formula  space group  case  experiment  theory  remark  result
wolframite-type scandium tantalate  -  -  -  r2SCAN meta-GGA  -  density 6.842 g/cm³; average nearest-neighbour interatomic distance 1.957 angstrom; lattice parameter a 4.816 angstrom; b-axis lattice constant 5.703 angstrom; lattice parameter c 5.125 angstrom; ∠(a, c) of the conventional cell 91.43 deg
Zr2Nb2Cr6CoNi  P2/m  on the lattice of Ta2Nb2Cr6CoNi  -  HSEsol  -  computed band-gap energy 0.0 eV
rhombohedral graphite (carbon)  R-3m, no. 166  -  volume 8.74 Å³/atom (diffraction)  GFN1-xTB (tight binding)  -  mean atomic volume 9 A^3/atom
trigonal RhSBr  P3m1, no. 156  -  -  rev-vdW-DF2  -  second-order elastic constant C33 31.73 GPa; second-order elastic constant C44 8.50 GPa; ν (Hill average) 0.287
rhombohedral Ga3AlN3P  R3m, no. 160  -  -  r2SCAN meta-GGA  -  lattice parameter a 6.663 angstrom; lattice parameter c 8.232 angstrom; density 4.866 g/cm³; average nearest-neighbour interatomic distance 1.998 angstrom
monoclinic C11H7N  P21, no. 4  (001) biaxial strain, ε_∥ = +2.25%, ε_⊥ = 0  -  HSE06+D3(BJ)  -  computed band-gap energy 3.4 eV
trigonal SnBr2O3S2  P3121, no. 152  -  -  TM  -  computed band-gap energy 0.8 eV
trigonal ULa2O6  P-3m1, no. 164  -  -  MS0  -  average electron effective mass 4.42 m_e
trigonal Ti3Pt2NiSi3  P3m1, no. 156  uniaxial [11-20] strain of +1%  -  DFT-LDA  -  computed band-gap energy 0.9 eV
cubic calcium metasilicate perovskite  Pm-3m, no. 221  -  -  AM05  -  average electron effective mass 0.38 m_e
C6H8B2O4  P-1  -  -  N12-SX  -  computed band-gap energy 4.3 eV
rhombohedral Nb2V2C3N  R-3m, no. 166  -  -  DFT (PBEsol)  -  bulk modulus K 318 GPa
monoclinic FeCr2Te4  C2/m, no. 12  -  -  HSE06 hybrid DFT  -  computed band-gap energy 0.0 eV
MgTa2O6  C2/m  on the lattice of MgV2O6  unstrained MgTa2O6 (P42/mnm): refractive index 2.18 (along c, direct focusing in a polarizing microscope)  HSE06+BSE  -  binding energy of the lowest zero-momentum exciton 1.811 eV; energy of the first bright exciton 4.265 eV; R(589 nm) 10.37 %; refractive index n (λ = 589 nm) 1.950
Ag2CdSiS2Se2  C2  +1.6% uniaxial strain along [010], other dimensions held  -  MGGAC  -  computed band-gap energy 1.5 eV
monoclinic VPtSe2Te2  Cm, no. 8  120° spin spiral  -  DFT-LDA  -  net magnetization 0.0 Bohr magnetons per atom
monoclinic Ag2SiSe3  Cc, no. 9  -  -  HSE06 hybrid DFT  -  computed band-gap energy 1.5 eV
orthorhombic Ti2NbPt3  Amm2, no. 38  -  -  DFT (PBEsol)  -  mean atomic volume 16 A^3/atom
Mg4Co  Ibam  -  -  WC  doubtful: it includes the strain energy of another functional's geometry  heat of formation 0.1 eV atom⁻¹
Ta5WV4  P4/mmm  -  -  r²SCAN+rVV10  -  heat of formation 0.0 eV atom⁻¹
TaAl2  P6422  -  -  r2SCAN meta-GGA  -  mean atomic volume 17 A^3/atom
Mg6Te5Se  C2/m  +3.6% shear strain between [001] and [010]  -  HSE06 hybrid DFT  -  computed band-gap energy 1.0 eV
tetragonal In2BiTe  P4/mmm, no. 123  -  -  r2SCAN meta-GGA  -  heat of formation -0.2 eV atom⁻¹
orthorhombic BaMg2LaFe  Imma, no. 74  Imma-ordered  -  LAK  doubtful: it includes the strain energy of another functional's geometry  heat of formation 0.4 eV atom⁻¹
tetragonal CaCo2AsP  I4mm, no. 107  -  -  LDA+SOC  -  density of states within about 0.2 eV of the Fermi energy 0.671 states/eV per atom; largest atomic spin magnetic moment 0.502 Bohr magnetons; maximum absolute m_orb over all atomic sites 0.027 Bohr magnetons
monoclinic Sr2Cu2ZrSe5  C2/m, no. 12  uniaxial [010] strain of +3%  -  DFT (PBEsol)  -  mean atomic volume 23 A^3/atom
tetragonal TaPtNi2  P4/mmm, no. 123  -  -  EAM (force field)  -  Hill shear modulus 58.36 GPa; Young's modulus (Voigt–Reuss–Hill average) 159.3 GPa; second-order elastic constant C11 224.3 GPa; second-order elastic constant C12 170.9 GPa; second-order elastic constant C13 183.5 GPa; second-order elastic constant C33 251.4 GPa
rhombohedral Ca4MgIn3  R-3m, no. 166  -  -  HSE06 hybrid DFT  -  density of states within about 0.2 eV of the Fermi energy 0.346 states/eV per atom
rhombohedral Sn3Mg2SeTe4  R3m, no. 160  -  -  DFT (PBEsol)  -  density of states within about 0.2 eV of the Fermi energy 0.022 states/eV per atom
Zr3Bi2Sb  Cmcm  -  -  DFT-LDA  -  density of states within about 0.4 eV of the Fermi energy 0.641 states/eV per atom
C20H12N4NiS8  P-1  at 4 GPa  -  rVV10  -  density of states within about 0.4 eV of the Fermi energy 0.102 states/eV per atom; spin polarization P close to the Fermi level -2.58 %; largest atomic spin magnetic moment 0.143 Bohr magnetons
trigonal yttrium sesquiselenide (Y2Se3)  P-3m1, no. 164  -  -  LDA+SOC  -  mean atomic volume 25 A^3/atom